{"formula": "GaAl4As5", "sg": "R3m", "xc": "PBE+D3(BJ)", "remark": "doubtful: it includes the strain energy of another functional's geometry", "formation energy [eV/atom]": -0.40}
{"formula": "YFeNi2Pt2", "sg": "No. 38", "xc": "SevenNet-0 (machine-learned potential)", "remark": "doubtful: the cell and its end members may not have kept one structure", "energy of mixing from YFeNi4 and YFePt4 in the P-6m2 structure [meV/atom]": -65.57}
{"formula": "chalcopyrite InGaP2", "sg": "I-42d", "case": "(110) surface, 8.0 Å film", "xc": "PBEsol", "electron affinity [eV]": 4.07}
{"formula": "alpha-PbO2-type GeO2", "sg": "Pbcn", "case": "(001) surface, 9.7 Å film", "xc": "PBEsol", "electron affinity [eV]": 5.38}
{"formula": "Ga3AsSb2", "sg": "No. 156", "case": "(11-20) surface, film thickness 8.5 Å", "xc": "PBEsol", "calculated band gap [eV]": 0.65}
{"formula": "TaNbN", "sg": "P31m", "case": "neutral O interstitial, 27-atom cell, from the pure elements", "xc": "PBE", "remark": "doubtful: it includes the strain energy of another functional's geometry", "formation energy [eV]": -1.14}
{"formula": "RuIr", "sg": "No. 59", "case": "(001) surface, film thickness 19.0 Å", "xc": "rev-vdW-DF2", "calculated band gap [eV]": 0.00}
{"formula": "NbP", "sg": "No. 109", "case": "(110) surface, film thickness 4.7 Å", "xc": "PBEsol", "work function [eV]": 4.70}
{"formula": "tetragonal SrTiO3", "sg": "I4/mcm", "xc": "HSE06", "calculated band gap [eV]": 3.44, "experiment": "band gap = 3.2 eV (single crystal, 4.2 K, spectroscopic ellipsometry)"}
{"formula": "Ca3La3Pb2", "sg": "No. 166", "xc": "r2SCAN", "elastic constant C33 [GPa]": 66.61, "elastic constant C44 [GPa]": 21.29, "Poisson's ratio (Hill average)": 0.219, "longitudinal speed of sound in a polycrystal [km/s]": 3.315, "transverse speed of sound in a polycrystal [km/s]": 1.989, "elastic Debye temperature [K]": 204.4}
{"formula": "ordered Rb0.5K0.5MgF3", "sg": "No. 123", "case": "neutral K-on-Mg antisite defect (K_Mg), 30-atom host supercell", "xc": "PBEsol", "mean outward shift of the defect site's first shell of neighbours [Å]": 0.247, "largest shift of a host atom [Å]": 0.297}
{"formula": "wurtzite ZnS", "sg": "P63mc", "xc": "PBEsol", "lattice constant a [Å]": 3.784, "lattice constant c [Å]": 6.211, "density [g/cm³]": 4.203, "mean distance to the nearest neighbour [Å]": 2.320, "shortest distance between two atoms [Å]": 2.320, "experiment": "a = 3.81, c = 6.23 Å (wurtzite), density = 4.09 g/cm³ (wurtzite 2H, X-ray density)"}
{"formula": "Ga2AlAs3", "sg": "No. 8", "xc": "PBEsol", "lattice constant a [Å]": 20.88, "lattice constant b [Å]": 4.027, "lattice constant c [Å]": 6.962, "β of the conventional cell [°]": 109.4}
{"formula": "ReAg2Cl6", "sg": "No. 148", "case": "neutral Re vacancy defect (Vac_Re), 36-atom supercell, referenced to the pure elements", "xc": "rev-vdW-DF2", "formation energy [eV]": 1.67}
{"formula": "ZnSb2O6", "sg": "P42/mnm", "case": "neutral O vacancy (site 2 of 2), 36-atom cell, from the pure elements", "xc": "MACE-MPA-0 (machine-learned potential)", "formation energy [eV]": 3.30}
{"formula": "GaAlN2", "sg": "Cm", "xc": "PET-OMAD-S (machine-learned potential)", "formation energy [eV/atom]": -1.05}